SnPbSeTe (P4/mmm), under uniaxial strain of -3% in the [001] direction by GGA-PBEsol → cell length a 4.390 Å, lattice parameter c 6.045 Å, ρ 7.592 g/cm³, average nearest-neighbor distance ⟨d_NN⟩ 3.022 Å, minimum first-shell distance around Pb 3.022 Å, longest Pb–X distance (X = first-shell neighbor) 3.104 Å
CeCdCuO4 (I4mm), under uniaxial strain of +1.5% in the [110] direction by r²SCAN → cell length a 3.895 Å, lattice parameter c 11.65 Å, ρ 7.143 g/cm³, average nearest-neighbor distance ⟨d_NN⟩ 2.126 Å, minimum first-shell distance around Cu 1.951 Å, longest Cu–X distance (X = first-shell neighbor) 1.951 Å
rutile GeO2 (P4_2/mnm), under 4 GPa by GGA-PBEsol → cell length a 4.398 Å, lattice parameter c 2.877 Å, ρ 6.244 g/cm³, average nearest-neighbor distance ⟨d_NN⟩ 1.879 Å, mean bond length between the Ge site and its 6 nearest neighbours 1.886 Å; vs experiment: GeO2 (P42/mnm) at ambient pressure: a = 4.407, c = 2.862 Å (diffraction); GeO2 (α, tetragonal, P42/mnm) at ambient pressure: density 6.239 g/cm³ (293 K)
ordered Ba0.5Sr0.5TiSe3 (P4/mmm), under 2 GPa by GGA-PBE → cell length a 5.005 Å, lattice parameter c 9.989 Å, ρ 5.274 g/cm³, average nearest-neighbor distance ⟨d_NN⟩ 2.701 Å, minimum first-shell distance around Ti 2.484 Å, longest Ti–X distance (X = first-shell neighbor) 2.510 Å
FeNiP2Cl2 (Pm), at 6 GPa by r²SCAN (remark: doubtful: two programs disagree under PBEsol) → cell length a 5.217 Å
Co4NiSi10 (I4/mmm), biaxial ε_∥ = -1%, (110) plane by GGA-PBEsol → cell length a 3.766 Å, lattice parameter c 26.36 Å, ρ 5.111 g/cm³, average nearest-neighbor distance ⟨d_NN⟩ 2.288 Å, minimum first-shell distance around Co 2.273 Å, longest Co–X distance (X = first-shell neighbor) 2.311 Å
ReMoWO9 (P3m1) by r²SCAN → cell length a 5.358 Å, lattice parameter c 6.564 Å, ρ 6.208 g/cm³
ordered W0.5Mo0.5SSe (P-6m2) by PBE+D3(BJ) → cell length a 3.210 Å, lattice parameter c 12.45 Å, ρ 7.505 g/cm³, average nearest-neighbor distance ⟨d_NN⟩ 2.467 Å
orthorhombic tridymite (SiO2) (C2221), -0.5% uniaxial strain along [100] by GGA-PBE → cell length a 5.008 Å, lattice constant b 8.900 Å, lattice parameter c 8.375 Å, ρ 2.138 g/cm³, average nearest-neighbor distance ⟨d_NN⟩ 1.621 Å, minimum first-shell distance around Si 1.616 Å; vs experiment: SiO2 (C2221): a = 5.034, b = 8.755, c = 8.212 Å (diffraction, on the paper's own axes); unstrained SiO2 (α-tridymite, C2221): density 2.26 g/cm³ (natural mineral)
Pb2TiMoO6 (Fm-3m) by GGA-PBE → cell length a 7.998 Å, ρ 8.494 g/cm³, average nearest-neighbor distance ⟨d_NN⟩ 2.164 Å
CaZrCd4Sb4 (P2/m), -1% biaxial strain in the (001) plane by GGA-PBEsol → cell length a 6.929 Å, lattice constant b 5.006 Å, lattice parameter c 7.542 Å, ρ 6.782 g/cm³, average nearest-neighbor distance ⟨d_NN⟩ 2.917 Å, minimum first-shell distance around Cd 2.871 Å
LaCrTeO6 (P-31c) by PBE+U → cell length a 5.240 Å, lattice parameter c 10.45 Å